Formula, Symmetry, Case, observed, Theory, Remark, Result
fcc cobalt metal, -, -, "Co (cubic close-packed (fcc), nanocrystalline, Fm-3m): ordered moment = 1.8 μB (film, 21.6 nm, for Co, 300 K, SQUID magnetometry)", DFT (PBEsol), -, "near-Fermi-level density of states (DOS, window half-width ≈ 0.2 eV) 1.133 states/eV per atom; mean magnitude of the group velocity on the Fermi surface 3.771 10⁵ m/s; degree of spin polarisation around E_F -73.47 %; largest atomic spin magnetic moment 1.664 Bohr magnetons; energy difference ΔE with respect to the Pm-3n phase -91.43 meV per atom"
SnIrF6, "R-3, #148", -, -, DFT (PBEsol), -, "near-Fermi-level density of states (DOS, window half-width ≈ 0.2 eV) 0.628 states/eV per atom"
CaPdSb, "P63/mmc, #194", lattice fixed to that of SrPdSb, -, hybrid DFT (HSE06), -, "near-Fermi-level density of states (DOS, window half-width ≈ 0.2 eV) 0.491 states/eV per atom"
TiNb3CN3, P3m1, -2.4% uniaxial strain along [11-20], -, PET-MAD-S 1.6 (machine-learned potential), -, average volume per atom 10.7 A^3/atom
Ca2OSe, "P4/nmm, #129", -, -, HSE03, -, calculated E_gap 3.32 eV
BaTiSb2, "Cmcm, #63", -, -, hybrid DFT (HSE06), doubtful: it includes the strain energy of another functional's geometry, heat of formation -0.74 eV atom⁻¹
Fe2AgAl3, "P4/mmm, #123", -, -, DFT (PBEsol), -, C13 117.9 GPa; C33 166.1 GPa; C44 89.92 GPa; largest atomic spin magnetic moment 0.421 Bohr magnetons; Poisson's ratio from the Hill-averaged bulk and shear moduli 0.289; polycrystalline longitudinal elastic wave velocity v_l 6.207 km/s
Al4B3As7, R3m, -, -, DFT (r2SCAN), -, directionally averaged hole effective mass (harmonic mean) 0.227 mₑ
C28H16S2, "P21/c, #14", pressurized to 4.5 GPa, -, optB88-vdW, -, calculated E_gap 1.39 eV
MnFeGe, Pmmn, +2.4% biaxial strain in the (001) plane, -, LDA (VWN), -, magnetic moment per atom 1.57 μB/atom
KMg4PAs2, "P4/mmm, #123", -, -, hybrid DFT (HSE06), -, electron effective mass 0.39 mₑ
rhombohedral Se, R-3, at 1.5 GPa, Se (P3221) at ambient pressure: smallest direct gap = 1.95 eV (at an unstated temperature), HSE06+D3, -, calculated min. direct gap 2.276 eV
Pb8S3O2SeTe2, "Pmm2, #25", -, -, DFT (r2SCAN), doubtful: it includes the strain energy of another functional's geometry, heat of formation -0.61 eV atom⁻¹
V2W2Mo3, "C2/m, #12", -, -, DFT (PBEsol), -, "near-Fermi-level density of states (DOS, window half-width ≈ 0.2 eV) 0.504 states/eV per atom"
Cs3SbF6, R3, -, -, SevenNet-l3i5 (machine-learned potential), -, heat of formation -2.68 eV atom⁻¹
Co4PtFe, "Pmm2, #25", -, -, hybrid DFT (HSE06), -, "near-Fermi-level density of states (DOS, window half-width ≈ 0.2 eV) 0.290 states/eV per atom; degree of spin polarisation around E_F -35.15 %; largest atomic spin magnetic moment 3.358 Bohr magnetons"